First-principles data

Q: What does r2SCAN give for trigonal Li2BaTe2 (P-3m1)?
A: The net magnetic moment μ is 0.0 μB/atom.

Q: What does HSE06 give for monoclinic Na2ZnGeO4 (Pc)?
A: The formation energy per atom is -1.8 eV per atom.

Q: What does r2SCAN give for La2IrO6 (P2/c)?
A: The volume per atom is 15 Å^3/atom.

Task: estimate the HSE06+D3 result for orthorhombic SrGeOSe2 (P2_12_12_1).
Answer: formation energy per atom -1.6 eV per atom

Q: What does r2SCAN give for B2 ZrCu (no spin)?
A: The compression modulus is 127 GPa.
In the lab, ZrCu (amorphous) shows a bulk modulus of 101.2 GPa (metallic glass).

Q: What does r2SCAN+U give for Co3Mn4O8 (R-3m)?
A: The volume per atom is 11 Å^3/atom.

Task: estimate the r2SCAN result for monoclinic La2ReO6 (P2_1/c).
Answer: current spin polarization P (maximized over direction) 0.0 %, maximum altermagnetic spin splitting 0.00 eV, mean altermagnetic band splitting 0.000 eV and energy by which the lowest altermagnetic ordering is favored over its best non-AM competitor -3.9 meV per magnetic atom

Q: What does r2SCAN give for MnFeP (P4/nmm)?
A: The maximum local moment m_max is 3.71 Bohr magnetons, the spontaneous magnetization is 0.56 T, the Fermi-level spin polarization magnitude is 20 % and the energy of the lowest non-ferromagnetic order relative to the ferromagnetic state is -108 meV per magnetic atom.
In experiments on MnFeP (Pnma), the ordered moment is 2.6 μB (for Mn).

Q: What does r2SCAN+D4 give for triclinic S2O3Cl3 (P1)?
A: The formation energy per atom is -0.7 eV per atom.

Task: estimate the HSE06 result for orthorhombic CaBe(CO3)F2 (Pma2).
Answer: calculated minimum direct band gap 7.77 eV

Task: estimate the r2SCAN result for tetragonal Fe2CoB (I-4).
Answer: net magnetic moment μ 1.6 μB/atom

Q: What does r2SCAN give for hexagonal Li3Ti2B6 (P-6m2)?
A: The formation energy per atom is -0.7 eV per atom.

Q: What does r2SCAN give for WReB (C2/m)?
A: The formation energy per atom is -0.3 eV per atom.

Task: estimate the r2SCAN+D4 result for P4S4 (R3m).
Answer: formation energy per atom -0.1 eV per atom
In experiments on P4S4 (phase not stated), the formation enthalpy is -170.5 kJ/mol, or -0.2209 eV/atom (298 K).

Task: estimate the r2SCAN result for Ag2GeS3 (Cc).
Answer: electronic dielectric permittivity ε_el (r2SCAN meta-GGA) 6.85

Q: What does r2SCAN+U give for CrCO3 (C2/c)?
A: The calculated electronic band gap is 1.9 eV.

Q: What does r2SCAN+rVV10 give for tetragonal KFeTe2 (I-4m2)?
A: The maximum local moment m_max is 3.40 Bohr magnetons and the spontaneous magnetization is 0.00 T.

Task: estimate the r2SCAN result for cubic Ba2GaSbO6 (Fm-3m).
Answer: calculated electronic band gap 1.1 eV

Task: estimate the r2SCAN+rVV10 result for orthorhombic PbYCl5 (P2_12_12_1).
Answer: formation energy per atom -2.2 eV per atom

Q: What does HSE06 give for BiAsPoSe2 (P21/c)?
A: The calculated minimum direct band gap is 1.19 eV.

Q: What does r2SCAN, by a search for non-collinear orders give for cubic Fe12ZnN4 (Im-3)?
A: The total magnetic moment allowing for noncollinear order is 11.64 μB per formula unit.

Task: estimate the r2SCAN result for LaNi9Si2 (I41/amd).
Answer: calculated electronic band gap 0.0 eV

Task: estimate the PBEsol+DMFT at 600 K, paramagnetic result for trigonal Li2TcI6 (P-31m) (double counting: following, kelvin: 600).
Answer: largest screened local moment along one axis from paramagnetic DMFT 2.8 Bohr magnetons and largest single-axis instantaneous local moment from dynamical mean-field theory 3.08 Bohr magnetons

Task: estimate the optB86b-vdW result for trigonal Sr3InGeI5 (P3m1).
Answer: net magnetic moment μ 0.0 μB/atom

Task: estimate the r2SCAN+U fit to orders, Monte Carlo result for orthorhombic YBiCr2O8 (F222).
Answer: T_C (energy-mapping method) 59 K

Q: What does r2SCAN+U give for rhombohedral NaMgFeF6 (R3)?
A: The volume per atom is 13 Å^3/atom.

Q: What does r2SCAN+U give for tetragonal Li2ZnSiO4 (I-42m)?
A: The ρ_calc is 3.56 g/cm^3 and the energy relative to competing phases is 15 meV/atom.

Task: estimate the r2SCAN+U+V (U and V by linear response) result for KCo2F6 (F-43m) (element: Co).
Answer: highest r2SCAN+U+V on-site magnetic moment 3.17 Bohr magnetons

Task: estimate the r2SCAN+rVV10 result for cubic Cs2LaAuCl6 (Fm-3m).
Answer: formation energy per atom -2.1 eV per atom

Task: estimate the r2SCAN+rVV10 result for triclinic BaMn2F8 (P-1) (remark: the magnetic order is undecided).
Answer: maximum local moment m_max 3.17 Bohr magnetons, spontaneous magnetization 0.59 T and energy of the lowest non-ferromagnetic order relative to the ferromagnetic state 0.0 meV per magnetic atom

Q: What does r2SCAN give for Nowotny–Juza LiMgAs?
A: The formation energy per atom is -0.9 eV per atom.

Task: estimate the r2SCAN result for tetragonal Sr2TlBi5 (I4/mmm).
Answer: volume per atom 34 Å^3/atom